Computed values

vdW-DF3-opt1 run on Hf2NbV5S12 (P1, no. 1), +2.4% biaxial strain parallel to (001) finished: theoretical energy band gap = 0.47 eV
HSEsol+SOC run on Ba2NF (R-3m, no. 166), +2.4% biaxial strain parallel to (0001) finished: theoretical energy band gap = 1.77 eV
HSE06 run on RbNaZn2As2 (P-3m1, no. 164) finished: theoretical energy band gap = 1.19 eV
PBEsol run on Ba3Y4O9 (R-3, no. 148), constrained to the Ba3In4O9 lattice finished: theoretical energy band gap = 3.95 eV [experiment: unstrained Ba3Y4O9 (R3): band gap = 5.59 eV (powder, diffuse reflectance)]
TASK run on zinc metagermanate (R-3c, no. 167) finished: theoretical energy band gap = 2.82 eV
GW (G0W0 from r2SCAN) run on lanthanum scandium oxide (R3c, no. 161), constrained to the YScO3 lattice finished: theoretical energy band gap = 6.62 eV [experiment: unstrained LaScO3 (Pnma): band gap = 6.0 eV (onset of optical conductivity)]
TM run on Ag2Pb2Se3 (C2/m) (remark: doubtful: it relaxed to a cell whose proportions differ from the given one's by over 8%) finished: theoretical energy band gap = 0.00 eV
HSE06 run on Ba4AsBr4Cl (Immm, no. 71) finished: theoretical energy band gap = 2.29 eV
TPSS run on In5GaP5Bi (Pmm2, no. 25) finished: theoretical energy band gap = 0.00 eV
HSE06+D3(BJ) run on As2TeSeCl2 (P-1, no. 2) finished: theoretical energy band gap = 1.36 eV
HSE06 run on β-gallium sesquioxide, -4.5% biaxial strain in (001), no Poisson relaxation finished: theoretical energy band gap = 4.82 eV [experiment: unstrained Ga2O3 (beta, monoclinic, C2/m): band gap = 4.6 eV (powder, 300 K, diffuse reflectance)]
evGW@r2SCAN run on SrLa2S2F4 (I4/mmm, no. 139), -0.5% biaxial strain parallel to (001) finished: theoretical energy band gap = 4.33 eV
HSE06 run on MgHg4STe4 (I-4m2, no. 119), at 6 GPa finished: theoretical energy band gap = 0.79 eV
HSE06 run on MgCd2HgTe4 (P-42m) finished: theoretical energy band gap = 1.42 eV
optB86b-vdW run on Y3Sc2InN6 (C2/m) finished: theoretical energy band gap = 0.68 eV
PBEsol run on tungsten dinitride (P-6m2, no. 187) finished: theoretical energy band gap = 1.12 eV
GW (G0W0 from PBE) run on TlNbO3 (P4mm) finished: theoretical energy band gap = 2.94 eV
HISS run on calcium metavanadate (C2/m, no. 12) finished: theoretical energy band gap = 5.18 eV
evGW0@PBEsol run on ScMg3AlO6 (R3m) finished: theoretical energy band gap = 5.78 eV
HSE06 run on CdZr3N4 (I4/mmm, no. 139) finished: theoretical energy band gap = 0.00 eV
r2SCAN50 run on AuCrS2 (R-3m), +2% biaxial strain in the (10-10) plane finished: theoretical energy band gap = 4.44 eV
HSE06 run on GeNb3C3Sn (Pmm2, no. 25), +1.5% biaxial strain in (001), no Poisson relaxation finished: theoretical energy band gap = 0.00 eV
BLYP run on KTaO3 (Pm-3m) finished: theoretical energy band gap = 2.14 eV [experiment: band gap = 3.5 eV (n-type)]
rMGGAC run on Li2Sr2PBi (P-6m2, no. 187) finished: theoretical energy band gap = 1.44 eV